orthorhombic CsBi2CuS4 (space group Cmc2_1); r²SCAN+rVV10; volume 25.9 Å³/atom [measured: volume = 26.35 Å³/atom (diffraction)]